DFT results

- CsSnSb (space group #186): r2SCAN meta-GGA atomic volume 42 Å³ per atom
- Ba2ThS6 (space group P42/nmc): r2SCAN+rVV10 atomic volume 27 Å³ per atom [experiment: volume 26.68 Å³/atom (100 K, diffraction)]
- SrAuSi (space group P-6m2): r2SCAN meta-GGA density ρ 7.06 g/cm3, formation energy ΔEcp relative to the most competing phases 20 meV/atom, cohesive energy (E_coh) 4.00 eV atom⁻¹, density of states at the Fermi level 0.50 per eV per atom
- HgScGaI6 (space group #149): r2SCAN+rVV10 hole effective mass in the heaviest direction 1.32 m_0, energy separation to the next band at the valence band maximum 0.73 eV, smallest vertical gap to the next band up among states near the conduction band edge 0.84 eV, minimum VB1–VB2 splitting over states near the VBM 0.53 eV, largest effective mass of either carrier type along any direction 1.32 m_0, larger of the electron and hole density-of-states effective masses 2.32 m_0
- LiZr3P4 (space group #139): DFT (PBEsol) density ρ 4.71 g/cm3, density of states at the Fermi level 0.24 per eV per atom
- antifluorite Rb2O: r2SCAN, averaged at 300 K average hole effective mass 4.31 m_0
- LiSrBi2I (space group #129): r2SCAN+rVV10 magnetic moment 0.0 Bohr magnetons per atom
- Sr3Pd2 (space group P4/mbm): r2SCAN meta-GGA density ρ 5.25 g/cm3, formation energy ΔEcp relative to the most competing phases 41 meV/atom, cohesive energy (E_coh) 3.21 eV atom⁻¹, density of states at the Fermi level 0.21 per eV per atom
- K2SnI6 (space group #87): r2SCAN+rVV10 density ρ 4.38 g/cm3, formation energy ΔEcp relative to the most competing phases 12 meV/atom, cohesive energy (E_coh) 2.53 eV atom⁻¹
- SrTiN2 (space group #129): r2SCAN meta-GGA electron effective mass for density of states calculations 1.09 m_0, m*e along the lightest axis 0.22 m_0, splitting between the lowest and next conduction bands at the conduction band minimum 1.71 eV, density of states effective mass of holes mdh 1.74 m_0, mh* along the lightest direction 0.43 m_0, hole effective mass in the heaviest direction 2.56 m_0
- Li3ZnSbO5 (space group #8): HSE06 hybrid DFT computed E_gap 4.1 eV
- Zn2Si2O3(BO3)2 (space group #4): r2SCAN+rVV10 formation energy per atom -2.5 eV atom⁻¹
- BiGaO3 (space group #99): HSE06 hybrid DFT computed direct gap Eg^dir 3.81 eV
- Sr(OCN)2 (space group #43): r2SCAN meta-GGA formation energy per atom -1.3 eV atom⁻¹
- LuMgIn2 (space group #123): r2SCAN meta-GGA phonon-limited resistivity at 300 K along the most conductive direction (r2SCAN) 8.45 uOhm cm, resistivity anisotropy ρ_max/ρ_min (r2SCAN) 1.07, r2SCAN electron-phonon resistivity at 77 K in the Ziman approximation 1.69 uOhm cm, temperature coefficient of the phonon-limited resistivity at 300 K in r2SCAN 0.349 % per K, r2SCAN Drude scattering time τ at 300 K 19.0 fs, intraband plasma energy at the r2SCAN level 5.41 eV
- Re3BeAlSi4 (space group #8): r2SCAN meta-GGA computed direct gap Eg^dir 0.36 eV
- K3NaMgCl6 (space group R-3c): r2SCAN meta-GGA density ρ 2.17 g/cm3, formation energy ΔEcp relative to the most competing phases -9 meV/atom, cohesive energy (E_coh) 3.41 eV atom⁻¹
- PdCu4Al2 (space group #166): r2SCAN meta-GGA width of the photon-energy range with indefinite permittivity 0.00 eV, C* 40, lightness L* 84, a* 11, CIELAB yellow-blue coordinate b* 39, plasma energy (minimum over polarisation directions) 7.83 eV
- Na2SiN2 (space group #60): r2SCAN, of the electrons alone, at long wavelengths refractive index 1.855, optical birefringence 0.209
- ScInSi2Se6 (space group #146): G0W0 from r2SCAN (with r2SCAN's spin-orbit coupling added) computed min. direct gap (G0W0, incl. SOC) 2.71 eV, computed G0W0+SOC direct–fundamental gap difference 0.24 eV
- PdPtP4 (space group P2/m): r2SCAN+rVV10 atomic volume 16 Å³ per atom
- LaAlNb2O8 (space group P-3m1): HSE06 hybrid DFT computed E_gap 5.9 eV
- Ca2C2NCl (space group #11): r2SCAN meta-GGA atomic volume 17 Å³ per atom
- Sr2H3I (space group #164): a symmetry test for piezoelectricity magnitude of the longitudinal piezoelectric coefficient d33 along c 0.0 pC/N, max. k_t² 0.0 %, maximum longitudinal piezoelectric coefficient d33 0.0 pC/N, maximum longitudinal piezoelectric constant e33 0.00 C/m², maximum effective transverse piezoelectric coefficient e31,f 0.00 C/m², maximum piezoelectric voltage constant g33 0 mV m/N
- Li3La7(BO3)8 (space group #1), gap: HSE06, wavelength: 266, thickness: 500: r2SCAN with independent particles and HSE06's gap, at long wavelengths independent-particle refractive index in the long-wavelength limit 1.80, Δn(ω→0) in the IPA 0.059
- Na2SiO3 (space group #36), temperature: 300: Boltzmann equation in PET-MAD (on a structure that the potential relaxed and DFT didn't) cutoff MFP giving half of the total lattice thermal conductivity at 300 K by the BTE with a machine-learned force field 18.8 nm
- PdPtSn4 (space group P4/mmm): r2SCAN meta-GGA formation energy per atom -0.4 eV atom⁻¹
- AgPb2Br5 (space group #15): HSE06+D3 magnetic moment 0.0 Bohr magnetons per atom
- Mg2Hg (space group #62): r2SCAN, for the best-conducting or the mean polarisation energy of the lowest-lying plasmon mode for the most conducting or the mean polarization 9.94 eV
- NaZn(OH)3 (space group #106): r2SCAN meta-GGA magnetic moment 0.0 Bohr magnetons per atom
- TaW4 (space group #87): DFT-LDA TD-DFT optical penetration depth δp at λ = 30.4 nm 8.9 nm, TD-DFT optical penetration depth δp at λ = 58.4 nm 6.0 nm, TDDFT reflectance at 30.4 nm 1.89 %, TDDFT reflectance at 58.4 nm 44.9 %
- ZrNBr (space group Pmmn): r2SCAN+rVV10 effective mass of electrons 0.53 m_0